First-principles data

[HSE06@PBE] 4H-carborundum: calculated band gap E_g = 3.2 eV [observed: band gap 3.26 eV (4H, 300 K)]
[PET-MAD-S 1.6 (machine-learned potential)] tungsten molybdenum carbide (WMoC) (R3m, no. 160): G_H = 106.2 GPa, E_Hill = 284.8 GPa, C11 = 456.1 GPa, C12 = 198.8 GPa, C13 = 232.1 GPa, C33 = 448.4 GPa
[DFT (PBEsol)] barium lead zirconium oxide (BaPbZr2O6) (P4/mmm, no. 123) (remark: doubtful): hole conductivity effective mass (directional harmonic mean) = 1.516 m₀
[DFT (PBEsol)] barium zirconium lead oxide (Ba2ZrPbO6) (I4/m, no. 87): lattice parameter a = 5.943 angstrom, unit cell dimension c = 8.500 angstrom, density = 7.401 g/cm3, mean NN distance = 2.229 angstrom, min. O–1NN distance = 2.079 angstrom, distance from O to its farthest first-shell neighbor = 2.171 angstrom
[DFT (PBEsol)] Co (Im-3m) (remark: doubtful: the cell is unstable against strain in DFT): C11 = 205.5 GPa, C12 = 256.4 GPa, C44 = 157.2 GPa
[SevenNet-0 (machine-learned potential)] Sr2SbF (P4/mmm): G_H = 16.29 GPa, E_Hill = 42.29 GPa, C11 = 58.05 GPa, C12 = 29.90 GPa, C13 = 19.36 GPa, C33 = 60.74 GPa
[DFT (PBEsol)] rubidium chloride (Fm-3m, no. 225), on the lattice of KCl: ε_s = 4 [observed: unstrained RbCl (Fm-3m): static permittivity 4.91 (298 K, at 5 kHz)]
[rev-vdW-DF2] lead cadmium oxide (PbCdO2) (P4/nmm, no. 129): density = 8.431 g/cm3, mean NN distance = 2.271 angstrom, lattice parameter a = 4.153 angstrom, unit cell dimension c = 8.032 angstrom, mean Cd-site bond distance (CN = 4) = 2.237 angstrom
[GFN1-xTB (tight binding)] ZrSSe, two-dimensional structure: lowest zone-center optical phonon frequency (negative if imaginary) = 120.5 cm^-1
[RPBE] D03 Fe3Ga (Fm-3m, no. 225): average volume per atom = 13 Å3/atom [observed: Fe3Ga (Pm-3m): volume 12.45 Å³/atom (diffraction)]
[PBE+U] Ag2MnGeO4 (Pc, no. 7): magnetization M = 0.6 μ_B/atom
[DFT (LDA)] δ-titanium mononitride, +0.75% biaxial strain in the (001) plane: lowest zone-center optical phonon frequency (negative if imaginary) = 531.5 cm^-1
[rVV10] tin copper oxide (SnCuO2) (P4mm, no. 99): average Fermi velocity = 3.729 10⁵ m/s
[PBE+D3(BJ)] thortveitite-type indium pyrosilicate, +2.25% biaxial strain in the (100) plane, other dimensions held (remark: doubtful): hole conductivity effective mass (directional harmonic mean) = 2.122 m₀
[PET-OMAD-S+D3(BJ) (machine-learned potential)] titania (Fd-3m, no. 227), +1.5% biaxial strain in the (001) plane: ΔE vs. the undeformed cell = 1.937 meV/atom, mean in-plane stress σ_∥ (positive = tensile) = 0.866 GPa
[DFT (r2SCAN)] 3C-elemental silver: compression modulus = 104 GPa [observed: bulk modulus 103.6 GPa (single crystal, from (C11+2C12)/3, ultrasonic)]
[DFT (LDA)] TiS2 (P-3m1): density of electronic states g(E) within roughly 0.2 eV on either side of the Fermi level = 0.208 states/eV per atom, average Fermi velocity = 3.567 10⁵ m/s
[HSE06@PBE] SrZrO3 (Pm-3m), on the lattice of BaZrO3: calculated smallest direct gap = 5.479 eV
[BLYP+U] magnesium manganese fluoride (MgMnF4) (Cmmm, no. 65): magnetization M = 0.8 μ_B/atom
[DFT (PBE)] nickel monoxide, two-dimensional structure: work function Φ = 4.6 eV
[GFN1-xTB (tight binding)] Ti2CN (Pmm2, no. 25): average volume per atom = 10 Å3/atom
[DFT (PBE)] HfPt2SSe5, two-dimensional structure, -2% uniaxial strain along a shortest lattice vector (remark: doubtful): electron affinity (EA) = 4.7 eV
[MACE-MPA-0 (machine-learned potential)] InB3P4 (P-43m, no. 215): G_H = 42.92 GPa, E_Hill = 114.2 GPa, C11 = 150.6 GPa, C12 = 92.76 GPa, C44 = 55.92 GPa, isotropic Poisson ratio (VRH) = 0.330
[HSE06@PBE] 3R-tungsten(IV) selenide (R3m, no. 160): calculated band gap E_g = 1.4 eV [observed: WSe2 (2H): band gap 1.2 eV (bulk)]
[DFT (LDA)] ordered Hg0.75Cd0.25S0.5Te0.5 (P4/mmm, no. 123), at 1.5 GPa: density of electronic states g(E) within roughly 0.2 eV on either side of the Fermi level = 0.411 states/eV per atom
[DFT (PBEsol)] hexagonal manganese monoantimonide, spins ferromagnetic (remark: doubtful: it includes the strain energy of another functional's geometry): ΔH_f = 0.1 eV/atom [observed: MnSb (P63/mmc): formation enthalpy -50 kJ/mol (298 K, thermochemical tables)]
[HSEsol] lithium nitrate (R-3c, no. 167): calculated band gap E_g = 5.0 eV
[GFN1-xTB (tight binding)] ordered Si0.5Ge0.25Sn0.25 (P-4m2, no. 115), -1.6% uniaxial strain along [110]: average volume per atom = 25 Å3/atom
[rev-vdW-DF2] iron thiophosphate (C2/m, no. 12) (remark: not the ground state): mean Fe-site bond distance (CN = 6) = 2.488 angstrom
[hybrid DFT (HSE06)] AlBAs2 (R3m, no. 160), on the lattice of AlBP2: calculated smallest direct gap = 1.900 eV
[DFT (PBE)] lead difluoride, two-dimensional structure: lowest zone-center optical phonon frequency (negative if imaginary) = 85.46 cm^-1
[GW (G0W0@PBE)] Cd3SeTe2 (P3m1, no. 156): calculated smallest direct gap = 0.981 eV